Simulation summary

Within DFT (PBEsol), α-NaS is found to have a volume of 21.9 Å³ per atom. In experiments on NaS (R-3m), the volume is 26.23 Å³/atom (diffraction).
Within DFT (PBEsol), VGeSn in Fdd2 is found to have a volume of 16.9 Å³ per atom.
A sheet of Sn2Ge2P2IBr was studied in DFT (PBEsol), where its me* equals 0.21 mₑ.
Within r2SCAN meta-GGA, HgZnSe2 in P3m1 is found to have a volume of 26.1 Å³ per atom.
CaF2 in Fm-3m was studied in PBE+D3, where its minimum optical phonon frequency ω_min at the Γ point (imaginary modes negative) equals 243.0 cm⁻¹, its average high-frequency dielectric constant equals 2.263, its static refractive index n(0) averaged over directions equals 1.504 and its double refraction (ne − no) equals 0.000. Measurements on it find an electronic permittivity of 2.047 (fluorite, 80 K) and a refractive index of 1.43 (mean index). Measurements on CaF2 (Fm-3m) find a size of the birefringence of 0.0025 (evaporated film, from columnar microstructure, optic axis normal to film).
TaNb4VN6 in P4/mmm (at 5 GPa) was studied in DFT (PBEsol), where its ΔV/V0 equals -1.454 %.
CaPbHf2O6 in Pmm2 was studied in DFT (PBEsol), where its E_f equals -2.93 eV/atom.
AgCuAl in P3m1 was studied in EAM (force field), where its elastic tensor component C44 equals 32.80 GPa, its νH equals 0.360, its vL (polycrystal) equals 4.874 km/s, its shear sound speed (polycrystalline) equals 2.282 km/s and its θD^el equals 307.7 K.
Zn2Sc2AlGaO8 in Pm was studied in DFT (PBE), where its me* equals 0.38 mₑ.
Within MACE-MPA-0 (machine-learned potential), CaAg2GeO4 in I-42m (+2.4% uniaxial strain along [100]) is found to have an E_strained − E_unstrained of 1.162 meV atom⁻¹ and an applied uniaxial stress (σ > 0 for tension) of 1.001 GPa.
HfO2 in P4_2/nmc (+1.5% shear strain between [001] and [100]) was studied in PW91, where its E_strained − E_unstrained equals 0.125 meV atom⁻¹ and its stress in shear equals 0.235 GPa.
CdZn3O4 in Cm (-1% biaxial strain in the (100) plane) was studied in DFT (PBEsol) (remark: doubtful: the gap is so narrow that the bands may be inverted), where its hole effective mass (harmonic mean over directions) equals 0.191 mₑ.
Co2PtNiSi4 in Pm (-1% biaxial strain in the (010) plane) was studied in DFT (PBEsol), where its calculated bandgap equals 0.00 eV.
beta-Ti was studied in revPBE, where its mean density of states in a window of roughly ±0.2 eV centred on EF equals 2.403 states/eV per atom and its average vF equals 2.861 10⁵ m/s.
wurtzite SiC (started as wurtzite) was studied in GW (G₀W₀@PBE), where its calculated bandgap equals 3.17 eV. When it is measured, the band gap is 3.3 eV (2H).
Ca3SiGe5 in R3 (-1.6% biaxial strain in the (0001) plane) was studied in DFT (PBE), where its mean density of states in a window of roughly ±0.2 eV centred on EF equals 0.108 states/eV per atom, its E_strained − E_unstrained equals 4.803 meV atom⁻¹ and its average in-plane stress (σxx + σyy)/2 (tensile > 0) equals -2.066 GPa.
Within GW (G₀W₀@PBE), wurtzite AlAs in P6_3mc (+2.4% biaxial strain in the (10-10) plane) is found to have a calculated smallest direct gap of 2.158 eV. As measured, unstrained AlAs (zincblende, F-43m) has a smallest direct gap of 3.14 eV (300 K, transmission).
VS2 in P-3m1 was studied in r2SCAN meta-GGA (remark: doubtful: it includes the strain energy of another functional's geometry), where its relative energy vs. the Imma polymorph equals -191.6 meV atom⁻¹.
Within DFT (PBE), monoclinic WO3 in P21/c (+3% biaxial strain in the (001) plane) is found to have an E_strained − E_unstrained of 5.251 meV atom⁻¹ and an average in-plane stress (σxx + σyy)/2 (tensile > 0) of 2.401 GPa.
MgMn6Sn6 in P6/mmm was studied in DFT (PBEsol), where its volume equals 16.8 Å³ per atom.
CdMnTi2O6 in R-3 (R-3 order with 100% unlike pairs) was studied in DFT (PBE), where its max. atomic spin moment ms equals 4.008 μ_B and its total-energy difference E − E(ordered R3) equals 4.066 meV atom⁻¹.
Within DFT (PBEsol), SnGe7 in R3m (+3% biaxial strain in the (0001) plane) is found to have a strain perpendicular to the (0001) plane of -1.293 %.
Within HSE06@PBE, B3BiAsSb in P3m1 is found to have a calculated bandgap of 1.02 eV.
Within DFT-LDA, Pt2GeSi in Pmn2_1 (+1.2% shear strain between [001] and [100]) is found to have a mean density of states in a window of roughly ±0.2 eV centred on EF of 0.237 states/eV per atom.